Simulation summary

monoclinic LuAP (LuAlO$_{3}$) in C2/m (on the lattice of InAlO3) was studied in HSE06@PBE, where its computed lowest direct band-gap energy E$_{dir}$ equals 6.223 eV.

trigonal Hf$_{4}$S$_{7}$Se in P3m1 (-2.25% biaxial strain in the (0001) plane) was studied in MACE-MPA-0+D3(BJ) (machine-learned potential), where its strain energy per atom equals 12.79 meV/atom and its average in-plane stress (tensile positive) equals -4.338 GPa.

trigonal CdAl$_{2}$ in P$\bar{3}$m1 was studied in PET-OMat-S (machine-learned potential), where its lowest ω$_{opt}$(Γ) (< 0 if imaginary) equals 46.89 cm-1.

Within PBEsol, tetragonal Al$_{3}$As$_{2}$Sb in I$\bar{4}$m2 (on the lattice of Ga3As2Sb) is found to have an average distance from each atom to its closest neighbor of 2.496 Å and a mean distance between the aluminum site and the 4 closest atoms of 2.520 Å.

Experimentally, La2Ti2O7 (P21) has an optical gap of 4.05 eV (from a Tauc plot, at an unstated temperature, by diffuse reflectance, on a powder). pyrochlore lanthanum dititanate (+2% biaxial strain in the (001) plane) was studied in r2SCAN, where its computed lowest direct band-gap energy E$_{dir}$ equals 3.087 eV.

Within r2SCAN+D3(BJ), tetragonal BiOBr in P4/nmm is found to have an electron effective mass of 0.38 mₑ.

rhombohedral PbSiP$_{2}$ in R3m was studied in rVV10, where its computed energy gap equals 0.15 eV.

Within PBE, rhombohedral In$_{3}$Ga$_{2}$Sb$_{4}$As in R3m is found to have an atomic volume of 32.7 Å³ per atom.

In experiments on LaTe (Fm-3m), the volume is 32.91 Å³/atom (diffraction). B1 lanthanum monotelluride was studied in r2SCAN, where its atomic volume equals 34.2 Å³ per atom.

In the lab, Pd (Fm-3m) shows a volume of 14.71 Å³/atom (diffraction). Within WC, palladium (Pd) is found to have an atomic volume of 14.5 Å³ per atom.

hexagonal AgCd in P$\bar{6}$m2 was studied in CHGNet 0.3.0 (machine-learned potential), where its incompressibility equals 57 GPa.

Within PBEsol, RbCuMnS2 in I-4m2 (+1% biaxial strain in the (100) plane) is found to have a hole effective mass m$_{h}$* harmonically averaged over directions of 1.089 mₑ, a largest local magnetic moment (spin contribution) of 3.623 Bohr magnetons, a strain energy per atom of 0.931 meV/atom and an average in-plane stress (tensile positive) of 0.836 GPa.